Q: What does GW (G₀W₀@r²SCAN) give for InAlAs2 (P3m1, #156)?
A: The calculated smallest valence-to-conduction band gap at the same k-point is 1.258 eV.

Q: What does GGA-PBEsol give for MgZnS2 (Pm)?
A: The total energy with respect to the Cm-ordered phase is 3.470 meV/atom.

Task: estimate the AM05 result for Mo3Co3Ni2 (Pmm2, #25).
Answer: DOS near EF (about ±0.2 eV) 1.115 states/eV per atom, spin polarization near the Fermi level -28.24 % and maximum atom-resolved spin moment 1.431 μB

Task: estimate the OFR2 result for V2Os (P-3m1, #164).
Answer: DOS near EF (about ±0.2 eV) 0.614 states/eV per atom and ⟨vF⟩ 4.821 10⁵ m/s

Q: What does rev-vdW-DF2 give for vanadium diselenide (VSe2) (P-3m1, #164) (AFM stacking of FM (10-11) layers) (remark: doubtful)?
A: The magnetic moment is 0.00 μB/atom.

In the lab, FeBr3 (R-3) at ambient pressure shows an ordered moment of 4.9 μB (single crystal, for Fe, 4.8 K, single-crystal neutron diffraction).
Task: estimate the mBEEF result for iron(III) bromide (FeBr3) (R-3, #148) (under an applied pressure of 0.5 GPa).
Answer: maximum atom-resolved spin moment 3.901 μB

Q: What does r²SCAN give for Mn2FePt9 (P-3m1)?
A: The magnetic moment is 1.18 μB/atom.

Task: estimate the LDA result for BaIn3 (Pm-3m, #221).
Answer: atomic volume 28.4 Å^3/atom